{"formula": "In₄AlP₄As", "sg": "Imm2", "case": "+3% biaxial strain parallel to (010)", "xc": "r2SCANh", "volume [Å^3/atom]": 26.0}
{"formula": "magnesium sesquicarbide", "sg": "Pnnm", "case": "-2.4% biaxial strain parallel to (001)", "xc": "HSE", "volume [Å^3/atom]": 12.2}
{"formula": "AgAlSnTeS3", "sg": "P1", "xc": "LDA", "volume [Å^3/atom]": 24.8}
{"formula": "Ag-Ti compound AgTi₄", "sg": "I4/mmm", "xc": "r2SCAN+rVV10", "volume [Å^3/atom]": 17.0}
{"formula": "double perovskite Ba2ScNbO6", "sg": "Fm-3m", "xc": "r²SCAN", "volume [Å^3/atom]": 14.0}
{"formula": "Al₂Ga₂P₂AsSb", "sg": "Pmm2", "xc": "HSE", "volume [Å^3/atom]": 23.0}
{"formula": "NbAs", "sg": "P-6m2", "xc": "HSE", "volume [Å^3/atom]": 17.2, "experiment": "NbAs (I41md): volume 17.39 Å³/atom (diffraction)"}
{"formula": "molybdenum tungsten boride MoWB", "sg": "Cmcm", "xc": "HSE", "volume [Å^3/atom]": 12.1}
{"formula": "Ga-Al-Bi compound Ga₃Al₂Bi₅", "sg": "C2", "xc": "GGA-PBEsol", "volume [Å^3/atom]": 31.9}
{"formula": "Sc₄GeSe₂O", "sg": "P2/m", "xc": "MACE-MPA-0 (machine-learned potential)", "volume [Å^3/atom]": 18.3}
{"formula": "D019 Zr₃Al", "xc": "LDA", "volume [Å^3/atom]": 19.9, "experiment": "Zr3Al (Pm-3m): volume 21.18 Å³/atom (diffraction)"}
{"formula": "La2O3", "sg": "C2/m", "xc": "GGA-PBEsol", "volume [Å^3/atom]": 16.0, "experiment": "La2O3 (Ia-3): volume 18.62 Å³/atom (diffraction)"}
{"formula": "radium palladium oxide Ra₂PdO₃", "sg": "Immm", "xc": "HISS", "volume [Å^3/atom]": 18.5}
{"formula": "Sc2GeSe4", "sg": "R-3m", "xc": "rVV10", "volume [Å^3/atom]": 26.4}
{"formula": "calcium cadmium zinc sulfide CaCdZn₂S₄", "sg": "Amm2", "xc": "MACE-MPA-0+D3(BJ) (machine-learned potential)", "volume [Å^3/atom]": 23.3}
{"formula": "strontium aluminate", "sg": "Pnma", "xc": "vdW-DF3-opt1", "volume [Å^3/atom]": 10.2, "experiment": "SrAl2O4 (P21): volume 13.71 Å³/atom (diffraction)"}